First-principles data

With r²SCAN, we obtain for rhombohedral perovskite KNbO₃ a volume of 13.0 Å³/atom. In the lab, KNbO3 (P4mm) shows a volume of 12.98 Å³/atom (diffraction).
With GGA-PBE, we obtain for ordered Sn₀.₂₅Si₀.₇₅O₂ (space group #5) (-1.5% uniaxial strain along [010]) a theoretical smallest direct gap of 3.554 eV.
Calculations on rutile SnO₂ (+3% uniaxial strain along [001]) with PBE0@PBE yield a theoretical smallest direct gap of 3.261 eV. When unstrained SnO2 (rutile, P42/mnm) is measured, the band gap is 3.6 eV (direct, low temperature).
Calculations on perovskite GdScO₃ (-0.5% biaxial strain in the (001) plane) with rigid-ion Morse (force field) yield a volume of 12.6 Å³/atom. When unstrained GdScO3 (Pnma) is measured, the volume is 12.47 Å³/atom (diffraction).
With GGA-PBEsol, we obtain for LiMoSO (space group #160) (at 5 GPa) a lattice constant a of 2.939 Å, a lattice constant c of 18.02 Å, a density of 5.579 g/cm³, a mean distance to the nearest neighbour of 2.116 Å, a shortest distance from O to its first shell of neighbours of 1.952 Å and a longest distance from O to its first shell of neighbours of 2.205 Å.
With LDA, we obtain for FeCoPt (space group #12) a density of states within about 0.2 eV of the Fermi level of 1.102 states/eV per atom, a spin polarisation near the Fermi level of -45.54 % and a largest spin moment on one atom of 2.660 μB.
Calculations on CsGa₇ (space group #166) (-4.5% uniaxial strain along [1-100], other dimensions held) with GGA-PBEsol yield a mean distance to the nearest neighbour of 2.670 Å, a shortest distance from Ga to its first shell of neighbours of 2.507 Å and a longest distance from Ga to its first shell of neighbours of 2.866 Å.
With HSE06@PBE, we obtain for 1:2 ordered perovskite Ba₃MgNb₂O₉ a theoretical band gap of 4.65 eV.
With r²SCAN, we obtain for monoclinic wolframite ScNbO₄ (+1% biaxial strain in the (001) plane) a volume of 11.8 Å³/atom.
With PET-OMAD-S (machine-learned potential), we obtain for wurtzite AlN (space group P63mc) (+1% uniaxial strain along [1-100]) an energy relative to the unstrained cell of 1.002 meV/atom and a uniaxial stress, positive in tension of 3.087 GPa.
With SevenNet-0 (machine-learned potential), we obtain for BaHfFe₂Si₂ (space group #99) (remark: without LO-TO splitting) a highest zone-center phonon frequency of 400 cm-1.
With r²SCAN, we obtain for InAlPBi (space group #160) (remark: doubtful) a density of states within about 0.2 eV of the Fermi level of 0.013 states/eV per atom.